First-principles data

* PdPt3 (space group I4/mmm): DFT (r2SCAN) volume 15.2 Å³/atom
* tetragonal Zr₄GeSi (space group I422, No. 97): DFT (r2SCAN) volume 19.7 Å³/atom
* orthorhombic Li₂GeSe₂Te (space group Imm2, No. 44): DFT (PBEsol) volume 25.2 Å³/atom
* In5P2As3 (space group Cm), at 6 GPa: r2SCAN0 volume 24.9 Å³/atom
* orthorhombic Cd₂HfO₄ (space group Cmmm, No. 65): MACE-MPA-0 (machine-learned potential) volume 14.2 Å³/atom
* TiIrCoAl (space group F-43m), at 8 GPa: hybrid DFT (HSE06) volume 13.1 Å³/atom
* rhombohedral CaZrSb₂ (space group R3m, No. 160): DFT (PBEsol) volume 27.5 Å³/atom
* hexagonal Al₅Zn (space group P6̄m2, No. 187): DFT (PBEsol) volume 16.0 Å³/atom
* La3Tl3S3TeSe2 (space group Cm): PET-OMat-S (machine-learned potential) volume 32.3 Å³/atom
* KZrF5 (space group Immm), -1.5% biaxial strain in the (001) plane: DFT (LDA) volume 18.0 Å³/atom; vs observed: unstrained KZrF5 (P-1): volume = 13.64 Å³/atom (293 K, diffraction)
* tetragonal ZrAu₂ (space group I4/mmm, No. 139): PET-OMAD-S (machine-learned potential) volume 18.2 Å³/atom
* cubic Ca₃CdF₈ (space group Pm3̄m, No. 221): PET-OMAD-S (machine-learned potential) volume 13.2 Å³/atom
* tetragonal Ba₂HfS₄ (space group I4/mmm, No. 139), -1.5% biaxial strain in the (001) plane: DFT (PBEsol) volume 26.0 Å³/atom
* orthorhombic ScAgAlSn (space group Pmmm, No. 47): DFT (r2SCAN) volume 19.4 Å³/atom
* B19 VPt (space group Pmma), +3% uniaxial strain along [001]: hybrid DFT (HSE06) volume 14.0 Å³/atom; vs observed: unstrained VPt (P4/mmm): volume = 14.08 Å³/atom (diffraction)
* cubic MgAuCuGa (space group F4̄3m, No. 216): DFT (r2SCAN) volume 15.4 Å³/atom
* monoclinic AgAu₂TeSe₃Br (space group Cm, No. 8): hybrid DFT (HSE06) (remark: doubtful: it relaxed to a cell whose proportions differ from the given one's by over 8%) volume 29.8 Å³/atom
* orthorhombic BaSi₂, +0.8% biaxial strain in the (010) plane: DFT (PBEsol) volume 28.0 Å³/atom; vs observed: unstrained BaSi2 (Pnma): volume = 29.03 Å³/atom (diffraction)
* tetragonal GdCo₂Ge₂ (space group I4/mmm, No. 139): LDA+U (remark: not the ground state) volume 15.2 Å³/atom
* tetragonal SrTi₂C₂ (space group I4/mmm, No. 139): hybrid DFT (HSE06) volume 16.7 Å³/atom
* ZrAuZn2 (space group Fm-3m): vdW-DF-cx volume 16.1 Å³/atom
* trigonal GaInAsN (space group P3m1, No. 156): DFT (LDA) volume 18.5 Å³/atom
* wurtzite AlAs (space group P63mc): SCAN volume 22.9 Å³/atom; vs observed: AlAs (F-43m): volume = 22.67 Å³/atom (diffraction)
* rhombohedral Hg₂Ga₂O₅ (space group R3m, No. 160): MACE-MPA-0+D3(BJ) (machine-learned potential) volume 13.2 Å³/atom